hexagonal Mo1 Se1 Te1 in P-6m2; DFT-LDA; theoretical minimum direct band gap: 0.593 eV
tetragonal K1 La1 O6 Ti2 in P4/mmm, lattice fixed to that of KLaHf₂O₆; GGA-PBEsol; theoretical minimum direct band gap: 1.818 eV
hexagonal ordered W₀.₅Mo₀.₅Te₂ in P-6m2; GW (G0W0 from PBE); theoretical minimum direct band gap: 1.239 eV
rhombohedral Pb1 Si6 Sn1 in R3m; HSE (remark: doubtful: the k-points may have missed a band edge, or a crossing of bands); theoretical minimum direct band gap: 0.209 eV
trigonal ordered Sc₀.₂₅In₀.₇₅N in P3m1, biaxially strained by -0.8% in the (0001) plane; GGA-PBEsol; theoretical minimum direct band gap: 0.574 eV
Mo1 S1 Se1, two-dimensional structure, biaxial strain ε_∥ = +2%; GLLB-SC; theoretical minimum direct band gap: 1.977 eV
tetragonal O2 Ti1 in P4₂/nmc, lattice fixed to that of HfO₂; GGA-PBE; theoretical minimum direct band gap: 2.114 eV; vs measured: unstrained O2 Ti1 (anatase, I41/amd): smallest direct gap = 3.98 eV (experiment quoted from earlier work)
β-LiGaO₂; MS2; theoretical minimum direct band gap: 3.463 eV; vs measured: band gap = 5.2 eV